{"compound": "Zr4N5", "space_group": "I4/m, #87", "method": "GGA-PBEsol", "line resistivity at 8 nm linewidth and 300 K (square cross-section) [μΩ·cm]": 68.0}
{"compound": "Cu3Zr3Te8", "space_group": "R-3m", "method": "r2SCAN meta-GGA", "shear modulus G [GPa]": 15, "tensile modulus [GPa]": 40}
{"compound": "Sn3Te4", "space_group": "Pm-3m, #221", "method": "r2SCAN meta-GGA", "bulk modulus B [GPa]": 43}
{"compound": "Ba2ZnWO6", "space_group": "Fm-3m", "method": "r2SCAN+U", "shear modulus G [GPa]": 62, "tensile modulus [GPa]": 162}
{"compound": "Cu2InGaTe4", "space_group": "I-4, #82", "method": "strained cells' stresses (r2SCAN)", "longitudinal modulus CL as entered in AMSET [GPa]": 81}
{"compound": "Cd(OH)Cl", "space_group": "P63mc", "method": "HSE06+D3", "average volume per atom [Å3/atom]": 14.6, "expt.": "volume 14.87 Å³/atom (diffraction)"}
{"compound": "BaY2PdO5", "space_group": "P4/mbm, #127", "method": "Boltzmann equation in r2SCAN", "relative coherence contribution to the lattice thermal conductivity at 300 K (BTE, r2SCAN) [%]": 16.13, "ratio of κL in the most conductive direction to that in the least conductive at 300 K (Boltzmann transport, r²SCAN)": 1.33, "smallest principal value of the lattice thermal conductivity tensor at 300 K from the Boltzmann transport equation with r²SCAN [W/mK]": 2.87, "mean fractional phonon linewidth at T = 300 K from r²SCAN Boltzmann transport calculations [%]": 3.19, "Tr(κL)/3 (r2SCAN, T = 300 K) [W/mK]": 3.18}
{"compound": "Er2NiS", "space_group": "R-3m, #166", "system": "spin-orbit: if heavy", "method": "linear response in r2SCAN", "electron-phonon interaction constant λ": 0.83}
{"compound": "PtGe2", "space_group": "Pnnm, #58", "method": "r2SCAN, from the optical spectrum", "intraband plasma frequency [eV]": 4.33}
{"compound": "CaFeSi2O6", "space_group": "C2/c, #15", "method": "r2SCAN meta-GGA", "bulk modulus B [GPa]": 118, "expt.": "bulk modulus 120 GPa (hedenbergite)"}
{"compound": "MgZn3Se4", "space_group": "P-43m, #215", "method": "HSE06 hybrid DFT", "300 K lattice thermal conductivity (LTC) along a from the Peierls–Boltzmann equation using HSE06 [W/mK]": 13.05, "BTE-calculated LTC along the b axis at 300 K using HSE06 [W/mK]": 13.05, "lattice thermal conductivity along the c axis at 300 K (BTE, HSE06) [W/mK]": 13.05, "Λ50 at 300 K (phonon BTE, HSE06) [nm]": 101.8, "orientation-averaged phonon thermal conductivity at 300 K excluding phonon-isotope scattering (BTE with the HSE06 hybrid functional) [W/mK]": 13.75, "relative contribution of four-phonon processes to the scattering of heat-carrying modes at 300 K, from the Boltzmann transport equation with HSE06 [%]": 15.0}
{"compound": "Ca2CdAs2", "space_group": "Cmc21", "method": "ensemble Monte Carlo (on r2SCAN's valleys corrected by HSE06)", "drop in electron drift velocity from its peak to its value at twice the peak field [%]": 10, "maximum of the electron velocity–field curve [10⁷ cm/s]": 1.04, "E-field to attain 90% of max. electron velocity [kV/cm]": 20, "Monte Carlo electron mobility along the field [cm2/V·s]": 590, "average energy per electron in an electric field of 100 kV/cm [eV]": 0.423, "average electron velocity over the first 50 nm at 100 kV/cm [10⁷ cm/s]": 1.88}
{"compound": "Li7NbO6", "space_group": "P1, #1", "method": "HSE06 hybrid DFT", "E_form [eV/atom]": -2.23}
{"compound": "TaMoC (001) surface", "space_group": "C2/m, #12", "method": "r2SCAN meta-GGA", "work function φ [eV]": 4.40}
{"compound": "C40 CrSi2", "method": "GGA-PBEsol", "E_form [eV/atom]": -0.47, "expt.": "formation enthalpy -23.1 kcal/mol, or -0.334 eV/atom (298 K)"}
{"compound": "CrPd4", "space_group": "I4/m", "method": "r2SCAN meta-GGA", "bulk modulus B [GPa]": 171}